Computed values

1. Ga₄PtRu₂ (space group No. 139): r2SCAN density ρ 11.45 g/cm3, formation energy with respect to competing phases 69 meV/atom, cohesive energy 4.67 eV/atom, DOS(EF) 0.30 per eV per atom
2. thortveitite-type Ca2As2O7 (space group C2/m): HSE06 calculated minimum direct band gap 5.71 eV, calculated band gap with SOC 5.71 eV
3. Al₄Zn₄Mg₃Cu₆Se₁₆(100) surface (space group No. 1): r2SCAN surface energy per unit area 0.45 J/m2
4. Fe6CoPd (space group P4/mmm): r2SCAN volume per atom 12.2 Å3/atom
5. SnSeS (space group No. 216), silver interstitial: r²SCAN+rVV10 change in cell volume induced by one extra silver atom 12.7 Å³, change in total magnetic moment of the cell on adding one Ag atom 0.00 μB
6. NbZrSr₂Rb₄O₇N (space group No. 1): an estimate of Ce³⁺'s light (r²SCAN+U ΔSCF and a learned potential's force constants, scaled to measurement) estimated Ce³⁺ 5d–4f photoluminescence (PL) energy 1.67 eV
7. Ga₂CoSc₅ (space group No. 55): r2SCAN calculated bandgap 0.00 eV
8. SnSO₄F₂ (space group No. 14): r²SCAN+rVV10 vertical energy gap from the conduction band edge to the next band up 1.23 eV, smallest separation ΔE_min to the next band for near-edge hole states 0.00 eV, hole effective mass in the lightest direction 5.44 m0, hole effective mass in the heaviest direction 18.48 m0, splitting between the spin-up and spin-down valence band maxima 0.00 eV, energy separation between the highest and second-highest valence bands at the VBM k-point 0.10 eV
9. Lu₄Na₂Si₈PN₁₇ (space group No. 8): r2SCAN heat of formation -1.40 eV/atom
10. MnVP (space group No. 62): r²SCAN+rVV10 maximum local moment m_max 2.15 μB, net magnetization 0.00 T, magnitude of the spin polarisation P at the Fermi energy 0.00 %, lowest energy among non-FM spin configurations, referenced to FM -69 meV per magnetic atom
11. Al₁₆Mg₁₃(310) surface (space group No. 217): r2SCAN surface energy per unit area 0.79 J/m2
12. GaIr₃RhGe₃ (space group No. 6): PBEsol shear modulus G 52 GPa, Young's modulus E 142 GPa